DFT results

PBEsol run on SrCuOSe (Cmcm, #63) finished: calculated band gap = 0.00 eV
PBEsol run on open-framework Si (Si24) (Cmcm, #63), -0.75% biaxial strain in the (001) plane finished: calculated band gap = 0.40 eV [measured: unstrained Si (Cmcm): band gap 1.29 eV (powder, optical absorption edge)]